Calculated properties

## Fe7Ni (Im-3m)
r²SCAN results
ΔH_f: -0.04 eV atom⁻¹

## Na₃GdCl₆ (R3̄, rhombohedral)
r²SCAN+rVV10 results
volumetric mass density: 2.78 g/cm3
decomposition energy ΔE_d (compound minus competing phases): 24 meV/atom
E_coh: 3.90 eV atom⁻¹

## Zn₃NiO₄ (Pm3̄m, cubic)
GGA-PBE results
volumetric mass density: 6.68 g/cm3
decomposition energy ΔE_d (compound minus competing phases): 173 meV/atom
E_coh: 3.68 eV atom⁻¹

## K₂Na₂TeO₅ (C2, monoclinic), start: HSE06
GW (G₀W₀@HSE06) results
computed E_gap: 5.34 eV

## NaAgI₂ (P4/mmm, tetragonal)
HSE results
computed minimum vertical gap between the valence and conduction bands: 3.01 eV

## Sc₃Ir₁₀Zn₇ (C2/m, monoclinic)
r²SCAN results
magnetic moment per atom: 0.00 μB/atom

## KNO (P21/c)
r²SCANh results
ΔH_f: -0.83 eV atom⁻¹

## KMnHO (Cmce, orthorhombic)
r²SCAN+rVV10 results
ΔH_f: -1.13 eV atom⁻¹

## RbLiLu₂S₄ (R3̄m, rhombohedral), gap: HSE06, wavelength: 589, thickness: 500
an independent-particle absorption spectrum (r²SCAN+rVV10, shifted to HSE06's gap) results
computed blueshift of the optical absorption onset from the electronic band gap: 0.97 eV
spread in the absorption edge across light polarizations: 0.00 eV
abs. coeff. (589 nm): 0.00 per μm
maximum theoretical power conversion efficiency (PCE) of a solar absorber layer 500 nm thick: 0.0 %
real refractive index (589 nm): 2.35
589 nm birefringence: 0.102

## CoNi5Pt (Cm)
r²SCAN results
magnetic moment per atom: 0.86 μB/atom

## lithium aluminum telluride (Cc, monoclinic)
DD-r²SCANH with spin-orbit coupling results
computed E_gap: 3.40 eV

## rutile-type PdF2 (P42/mnm)
r²SCAN results
rigidity modulus: 19.2 GPa
elastic modulus (E): 54 GPa

## GdPt₅B₂ (Cmc2₁, orthorhombic)
r²SCAN results
remark: the magnetic order is undecided
maximum local magnetic moment: 6.99 μB
magnetisation μ_0M: 0.00 T
absolute DOS spin polarization at E_F: 0.0 %
energy change from FM to the most stable non-FM ordering: -2 meV per magnetic atom

## Li2CrO4 (I-4), no spin
GGA-PBE results
V/N: 12.9 Å³/atom
experiment: Li2CrO4 (R-3): volume 12.68 Å³/atom (diffraction)

## RbBiF4 (P4/mmm)
GGA-PBE results
magnetic moment per atom: 0.00 μB/atom

## LiYTe₂ (R3̄m, rhombohedral)
HSE results
computed minimum vertical gap between the valence and conduction bands: 2.88 eV

## mercury(II) bromide (Pbca, orthorhombic)
r²SCAN+D4 results
volumetric mass density: 6.08 g/cm3
decomposition energy ΔE_d (compound minus competing phases): 29 meV/atom
experiment: HgBr2 (Cmc21): density 6.03 g/cm³

## Zr₃Cu₈P₇ (R3̄m, rhombohedral)
r²SCAN results
ΔH_f: -0.66 eV atom⁻¹

## MoIr₂ (Immm, orthorhombic)
r²SCAN results
computed E_gap: 0.00 eV

## MnScO₃ (P2₁/c, monoclinic)
r²SCAN+U+rVV10 results
ΔH_f: -2.96 eV atom⁻¹

## RbAu4In6 (P-6m2)
GGA-PBE results
volumetric mass density: 9.56 g/cm3
decomposition energy ΔE_d (compound minus competing phases): -8 meV/atom
E_coh: 2.71 eV atom⁻¹
electronic density of states at the Fermi level N(E_F): 0.36 per eV per atom

## gallium vanadate (Fd3̄m, cubic), temperature: 1200
PET-MAD corrected by r²SCAN, by classical dynamics at 300 K results
linear expansion coefficient α at 300 K from MD with a DFT-corrected force field: 2.0 ppm/K

## dolomite-type MnSn(BO₃)₂, double counting: following, kelvin: 600
PBEsol+DMFT at 600 K results
proportion of states on the magnetic ions at the poorer edge of the DMFT band gap, defined as 0 if the gap is absent or set by a broad band: 0.0 %
DMFT lasting moment m averaged over the Mn sites: 4.9 μB

## LiNiH₂ (P4/mmm, tetragonal)
r²SCAN results
V/N: 7.1 Å³/atom

## W₄Os₃B₃ (P6₃mc, hexagonal), ISPIN = 1
r²SCAN results
rigidity modulus: 121 GPa
elastic modulus (E): 325 GPa

## GaAlTe2 (P63mc)
HSE results
computed minimum vertical gap between the valence and conduction bands: 1.95 eV

## Li₂V₅F₁₂ (P312, trigonal)
GGA-PBE results
volumetric mass density: 3.65 g/cm3
decomposition energy ΔE_d (compound minus competing phases): 133 meV/atom
E_coh: 4.84 eV atom⁻¹

## Fe₂ClF₅ (I4₁md, tetragonal)
r²SCAN+U results
volumetric mass density: 2.68 g/cm3
decomposition energy ΔE_d (compound minus competing phases): 42 meV/atom

## Pd₂RhTe₂ (P3̄m1, trigonal)
r²SCAN+rVV10 results
ΔH_f: -0.15 eV atom⁻¹

## chlorine nitrate (P2₁/m, monoclinic)
r²SCAN+D4 results
magnetic moment per atom: 0.00 μB/atom

## ThPTe (P21/c)
HSE results
computed minimum vertical gap between the valence and conduction bands: 0.69 eV
volumetric mass density: 8.12 g/cm3
decomposition energy ΔE_d (compound minus competing phases): -41 meV/atom

## tungsten diarsenide (C2/m, monoclinic), ISPIN = 1
r²SCAN+D4 results
volumetric mass density: 10.97 g/cm3
electronic density of states at the Fermi level N(E_F): 0.336 per eV per atom